Within r2SCAN meta-GGA, TiNi2Ga5 in I4/mmm is found to have a formation energy from the elements of -0.39 eV per atom.

SmIr2Ge2 in P4/nmm was studied in r2SCAN meta-GGA, where its real part of the dielectric constant at a wavelength of 633 nm equals 0.05 and its imaginary part of the dielectric constant at a wavelength of 633 nm equals 16.

Zr2CoCuZn in P2_1/m was studied in r2SCAN meta-GGA, where its theoretical band gap Eg equals 0.00 eV.

AgSb2As in P4mm was studied in r2SCAN meta-GGA, where its interband contribution to ε2 at 0.5 eV equals 210, its interband contribution to ε2 at 0.75 eV equals 125, its interband contribution to ε2 at 1 eV equals 56, its interband contribution to ε2 at 1.25 eV equals 33, its interband contribution to ε2 at 1.5 eV equals 23 and its interband contribution to ε2 at 2 eV equals 20.

Within r2SCAN meta-GGA, Na3Np2MoN6 in C2/m is found to have a total magnetic moment per atom of 0.00 Bohr magnetons per atom.

Measurements on Li3Sb (P63/mmc) find a volume of 19.88 Å³/atom (diffraction). Within r2SCAN meta-GGA, hexagonal Li3Sb in P63/mmc is found to have a mean atomic volume of 19.7 Å3/atom.

La2Sn3Bi3 in Pmmm was studied in r2SCAN+rVV10, where its theoretical band gap including spin-orbit coupling equals 0.00 eV.

La2Rh4Ge3As in P-4m2 was studied in r2SCAN meta-GGA, where its average interband ε₂ between 800 and 2500 nm equals 34.